Calculated properties

formula	symmetry	case	lab value	method	remark	result
W2Ru5Ag	No. 38	-	-	r2SCAN	-	electron-phonon resistivity at 300 K 32.5 μΩ·cm
Ti2PdB2	No. 65	-	-	AM05	doubtful: it includes the strain energy of another functional's geometry	E_f -0.87 eV atom⁻¹
Bi4Sb2S3	No. 164	biaxially strained by +2.25% in the (0001) plane	-	PET-OMat-S+D3(BJ) (machine-learned potential)	-	energy relative to the unstrained structure 5.774 meV per atom; mean in-plane stress σ∥ (positive = tensile) 1.472 GPa
CdZn3Se4	R3m	at 3 GPa	-	PET-OMAD-S (machine-learned potential)	without LO-TO splitting	highest-frequency Γ mode without LO–TO splitting 250 1/cm
BaAu3Si	No. 160	-	-	HSE06	-	E_f -0.54 eV atom⁻¹
Nb2CN	P3m1	-	-	PBEsol	-	lowest zone-center optical phonon frequency (negative if imaginary) 112.6 1/cm
ordered Mg0.75Hg0.25S	No. 65	-	-	PET-OMat-S (machine-learned potential)	-	cell volume per atom 19.0 A^3/atom
Co4Al3GaGe4	I4mm	-	-	r2SCAN	-	cell volume per atom 14.1 A^3/atom
CsLiCdO2	No. 156	-	-	MACE-MPA-0 (machine-learned potential)	-	Hill-averaged shear modulus GH 24.86 GPa; Hill-averaged Young's modulus 64.34 GPa; C11 77.70 GPa; C12 28.82 GPa; C13 38.21 GPa; C33 113.9 GPa
TaMo4	No. 166	-	-	HSE06	-	lowest zone-center optical phonon frequency (negative if imaginary) 185.0 1/cm
YSeF	C2/m	-	YSeF (Pnma): volume = 21.28 Å³/atom (diffraction)	PET-MAD-S 1.6 (machine-learned potential)	-	cell volume per atom 21.2 A^3/atom
VNb2W3	No. 123	-	-	r2SCAN+SOC	-	cell volume per atom 16.0 A^3/atom
Na3Sr3Zn3BiAs2	No. 44	-	-	PBEsol	-	polycrystalline transverse sound velocity 1.957 km s⁻¹; Debye characteristic temperature from elastic data 219.8 K
Cd7Se5Te2	No. 160	-	-	PBEsol+D3(BJ)	doubtful: it includes the strain energy of another functional's geometry	E_f -0.37 eV atom⁻¹
Zn9Li	No. 123	-	-	MACE-MPA-0 (machine-learned potential)	-	lowest zone-center optical phonon frequency (negative if imaginary) 21.25 1/cm
NbTiSSe3	No. 156	-	-	LDA	-	density of electronic states g(E) within roughly 0.2 eV on either side of the Fermi level 0.564 states/eV per atom